MoTe₄Br (P1̄, No. 2) by MACE-MPA-0+D3(BJ) (machine-learned potential) (remark: doubtful: it relaxed to a cell whose proportions differ from the given one's by over 8%) → volume 29 Å³/atom
Hf₃S₂Se₃Te (P3m1, No. 156) by rev-vdW-DF2 → volume 25 Å³/atom
Eu₄OCl₆ (P6₃mc, No. 186) by PBE+U → energy of formation -3.0 eV/atom
GaInNSb (R3m, No. 160) by PET-OMat-S (machine-learned potential) → bulk modulus 60 GPa
ThSbS (P4/nmm, No. 129) by AM05 → volume 24 Å³/atom
TaSiC2 (P3m1) by DFT-PBE → volume 12 Å³/atom
CaZnO2 (P3m1) by DFT-PBEsol → energy of formation -2.1 eV/atom
Li₂Br₃ (R3̄c, No. 167) by AM05 (remark: doubtful: it includes the strain energy of another functional's geometry) → energy of formation -1.1 eV/atom
AlGaAs₂ (P3m1, No. 156), +3.6% biaxial strain parallel to (0001), zero out-of-plane strain by HSE06@PBE → calculated band gap 1.2 eV
Pt₄SiGe₃ (Pm, No. 6), (001) in-plane biaxial strain of +3% by LAK → density of states within about 0.2 eV of the Fermi level 0.239 states/eV per atom
B₄N₃P (Cm, No. 8), (001) in-plane biaxial strain of +1.5% by DFT-PBEsol → longest distance from P to its first shell of neighbours 1.871 Å, strain normal to the (001) plane -0.705 %
SnTiPbSrO₆ (Pmm2, No. 25), (001) in-plane biaxial strain of +3% by MACE-MPA-0 (machine-learned potential) → volume 14 Å³/atom
MnCr₄O₁₀ (C2/m, No. 12) by PBE+U → net moment 0.7 μB/atom
ReTiTe₄ (P6̄m2, No. 187), at 3 GPa by rVV10 → net moment 0.1 μB/atom
WSnO₅ (I4mm, No. 107) by DFT-PBEsol (remark: doubtful) → mean electron mass 1.09 m_e
Ti₅ZrN₆ (C2/m, No. 12) by GFN1-xTB (tight binding) → volume 9 Å³/atom
Hf₃Sr₂BaO₉ (P3̄m1, No. 164) by LDA+U → calculated smallest direct gap 3.745 eV
Bi₂AlGa (P3m1, No. 156) by DFT-PBE → energy of formation 0.1 eV/atom
NbTiSi₂ (P4/mmm, No. 123) by DFT-PBE → density of states within about 0.2 eV of the Fermi level 0.634 states/eV per atom, mean Fermi velocity 3.746 10⁵ m/s, shear modulus (Hill average) 43.22 GPa, Young's modulus (Hill average) 117.0 GPa, elastic constant C11 192.2 GPa, elastic constant C12 160.2 GPa
AlBAs₂ (R3m, No. 160) by MACE-MPA-0 (machine-learned potential) → lowest optical phonon at the zone centre (negative if imaginary) 88.62 cm⁻¹
Be₂AsI (P3m1, No. 156) by DFT-HSE06 → calculated band gap 2.0 eV
GeCrTe₃ (R3̄, No. 148), (0001) in-plane biaxial strain of -1% by SevenNet-l3i5+D3(BJ) (machine-learned potential) → volume 27 Å³/atom; vs experiment: unstrained GeCrTe3 (R-3): volume 27.36 Å³/atom (270 K, diffraction)
15R-silicon carbide, (0001) in-plane biaxial strain of -1.2% by DFT-PBEsol → lowest optical phonon at the zone centre (negative if imaginary) 161.1 cm⁻¹, mean electronic relative permittivity 7.156, long-wavelength refractive index (mean over directions) 2.675, birefringence (extraordinary less ordinary index) 0.071; vs experiment: SiC (15-layer polytype, R3m): size of the birefringence 0.0474 (doped, at 584 nm, interference fringes in a prism); unstrained SiC (15R, R3m): electronic permittivity 6.52 (in the basal plane, 300 K), refractive index 2.687 (along c)
SnSi₃ (Imm2, No. 44) by GFN1-xTB (tight binding) → volume 24 Å³/atom